Calculated properties

According to GGA-PBEsol, the (11-20) As1 In3 N1 P1 surface (P3m1, trigonal) (film thickness 6.0 Å) has a theoretical band gap Eg of 0.49 eV.
According to GGA-PBE, Co2 Ni1 Ru1 Si8 (Cm, monoclinic) has a DOS within ~0.4 eV of EF of 0.375 states/eV per atom.
At the DFT-LDA level, a sheet of In2GaS4 (P3m1) (1 layer) (remark: doubtful) shows a workfunction of 4.12 eV.
According to r²SCAN, B substituting for C in CsCNS (Pnma) (1 in 8) has a net spin magnetisation per cell of 1 Bohr magnetons and a highest spin magnetic moment among all atomic sites of 0.301 Bohr magnetons.
At the HSE03 level, B_C in a sheet of carbon (doped with 3.12% boron) (remark: doubtful: differences from other cells or methods may come from unequal k-meshes, smearings or other settings) shows a net spin magnetisation per cell of 0.500 Bohr magnetons and a highest spin magnetic moment among all atomic sites of 0.030 Bohr magnetons.
According to HSE, titanium orthosilicate (C2, monoclinic) has a theoretical band gap Eg of 5.64 eV.
According to PBE+D3(BJ), neutral v_Te (next to 4 Bi and 2 Sb) in Bi2 S1 Sb2 Te5 (P-1, triclinic) (30-atom supercell, elemental reference states) has a formation enthalpy of 1.58 eV.
According to GGA-PBEsol, the (001) surface of Sc2TaNbO8 (Immm) (3.4 Å film) has an avg. NN distance rNN of 1.999 Å, a distance between the top and bottom atomic planes of the slab of 2.492 Å and a minimum distance between any two atoms of 1.985 Å.
At the MACE-MPA-0 (machine-learned potential) level, B_C (next to 4 Si) in C5 Hf1 Si4 (I-4, tetragonal) (1 out of 20) shows a substitution energy E_sub of 1.34 eV.
At the optB88-vdW level, Y3InP4 (Pm-3m) shows a DOS within ~0.4 eV of EF of 0.235 states/eV per atom.
At the HSE level, Mo1 S4 V1 (P-6m2, hexagonal) shows a highest spin magnetic moment among all atomic sites of 0.987 Bohr magnetons.
According to MACE-MPA-0 (machine-learned potential), Pt1 Sn4 (Ccce, orthorhombic) has a mean atomic volume of 24.5 Å3/atom. In the lab, Pt1 Sn4 (Ccce) shows a volume of 23.39 Å³/atom (diffraction).
At the GGA-PBEsol level, the (11-20) C2 Si1 Zr1 surface (P3m1, trigonal) (film thickness 5.0 Å) shows an avg. NN distance rNN of 1.946 Å, a distance between the top and bottom atomic planes of the slab of 3.705 Å and a minimum distance between any two atoms of 1.792 Å.
At the DFT-LDA level, neutral H_i in molybdenum diarsenide (I4/mmm, tetragonal) (27-site supercell) shows a DOS within ~0.4 eV of EF of 0.622 states/eV per atom.
According to r²SCAN+D3(BJ), Mo1 S1 Te1 (R3m, rhombohedral) has an a-axis length of 3.350 Å and a length of lattice vector c of 19.52 Å.
According to GGA-PBEsol, the (001) surface of LiNbO3 (C2/c) (19.6 Å film) has an ionization energy of 6.26 eV.